Calculated properties

We ran DFT-PBEsol on VNi in P4/mmm, no. 123 (+0.5% uniaxial strain along [001]) and found that its theoretical band gap is 0.00 eV.
We ran PET-OMat-S (machine-learned potential) on CsTaCl3 in P63/mmc and found that its elastic constant C44 is 12.55 GPa, its Poisson's ratio (Hill average) is 0.275, its longitudinal speed of sound in a polycrystal is 3.028 km/s, its transverse speed of sound in a polycrystal is 1.687 km/s and its elastic Debye temperature is 182.4 K.
We ran DFT (LDA) on PdAgSn4 in P4/mmm and found that its volume is 23.2 Å³/atom.
When Zr₂PtS₆ in P-3m1, no. 164 is calculated with r2SCAN+D3(BJ), the mean electron mass is 0.63 m_e.
We ran DFT-HSE06 on Y₂GaAl₄Si in Amm2, no. 38 (+0.75% biaxial strain in the (001) plane) and found that its theoretical band gap is 0.00 eV.
When Pt₂TiTeSe₅ in Cm, no. 8 is calculated with MACE-MPA-0 (machine-learned potential) (remark: doubtful: it relaxed to a cell whose proportions differ from the given one's by over 8%; without LO-TO splitting), the top optical phonon is 254 cm-1.
When Al₃NP₂ in P3m1, no. 156 (on the lattice of Ga3NP2) is calculated with DFT-PBEsol (remark: doubtful: the gap is so narrow that the bands may be crossed or inverted), the theoretical smallest direct gap is 0.086 eV.
We ran HSE06+D3 on SO2 in Aea2 (+1.6% uniaxial strain along [100]) and found that its onset of strong absorption (10 per μm) is 5.348 eV, its reflectance at 589 nm is 4.751 %, its refractive index at 589 nm is 1.558, its extinction coefficient at 589 nm is 0.000, its refractive index at 193 nm is 2.174 and its extinction coefficient at 193 nm is 0.253. In experiments on SO2 (Aea2), the refractive index is 1.48 (film, at 670 nm, 85 K, two-angle laser interferometry).
We ran GFN1-xTB (tight binding) on In4AlP4Sb in Imm2 (-1.5% biaxial strain in the (001) plane) and found that its volume is 26.2 Å³/atom.
When GdPt₃Ge in P4mm, no. 99 (on the lattice of ScPt3Ge) is calculated with DFT-r2SCAN, the elastic constant C13 is 92.14 GPa, the elastic constant C33 is 214.9 GPa, the elastic constant C44 is 51.77 GPa, the largest spin moment on one atom is 7.045 μB, the Poisson's ratio (Hill average) is 0.306 and the longitudinal speed of sound in a polycrystal is 3.989 km/s.
We ran DFT-HSE06 on LaRu₂SiP in I4mm, no. 107 and found that its density of states within about 0.2 eV of the Fermi level is 0.313 states/eV per atom.
When SrFe2Se6 in P-31m (at 1.5 GPa) is calculated with DFT-PBEsol (remark: doubtful: the cells may differ in a second way, such as a distortion that only some of them made, so their differences needn't come from the stated change), the lattice constant a is 6.647 Å, the lattice constant c is 4.951 Å, the density is 5.901 g/cm³, the mean distance to the nearest neighbour is 2.446 Å, the shortest distance from Fe to its first shell of neighbours is 2.381 Å and the longest distance from Fe to its first shell of neighbours is 2.381 Å.
We ran DFT-PBEsol on Zr₂Ti₃Ge₄ in P2₁/c, no. 14 (at 2 GPa) and found that its density of states within about 0.4 eV of the Fermi level is 0.603 states/eV per atom.
When MgSiSe₃ in C2/c, no. 15 is calculated with SevenNet-l3i5 (machine-learned potential) (remark: without LO-TO splitting), the top optical phonon is 423 cm-1.
When TaSi2C3 in P3m1 is calculated with rev-vdW-DF2, the energy of formation is 0.48 eV/atom.
We ran DFT (LDA) on SiHCl₃ in P6₃, no. 173 (at 2 GPa) and found that its theoretical band gap is 5.78 eV.
When GeC in P-4m2, no. 115 is calculated with RPA@r2SCAN, the energy of formation is 1.00 eV/atom.
When Zr2AuNiCu2In2 in P-4m2 is calculated with optPBE-vdW, the energy of formation is -0.35 eV/atom.
When MoB-type WB is calculated with DFT-HSE06, the bulk modulus is 373 GPa. As measured, WB (I41/amd) has a bulk modulus of 381 GPa (powder, radial X-ray diffraction in a diamond anvil cell to 36 GPa).
We ran GFN1-xTB (tight binding) on Nb8Re in I4/mmm and found that its volume is 18.5 Å³/atom.
We ran DFT-r2SCAN on PtPd4Cu3 in Pmmm (on the lattice of PtAu4Cu3) and found that its mean distance to the nearest neighbour is 2.729 Å and its mean distance from the Pd site to its 12 nearest neighbours is 2.775 Å.
When Mn₂S₃ in R-3c, no. 167 (at 3 GPa) is calculated with DFT-PBEsol, the lattice constant a is 5.640 Å, the lattice constant c is 15.31 Å, the density is 4.866 g/cm³, the mean distance to the nearest neighbour is 2.246 Å, the shortest distance from S to its first shell of neighbours is 2.246 Å and the longest distance from S to its first shell of neighbours is 2.287 Å.
When ZrNbNi2Ge2 in Pmn21 is calculated with DFT-r2SCAN, the volume is 14.8 Å³/atom.
We ran PBEsol+DMFT on BaRh₂Sn in P6₃/mmc, no. 194 (-3% biaxial strain in the (10-10) plane) and found that its largest lasting moment of a d shell in the paramagnet is 0.061 μB, its largest instantaneous moment of a d shell is 1.091 μB and its mass enhancement of the quasiparticles is 1.139.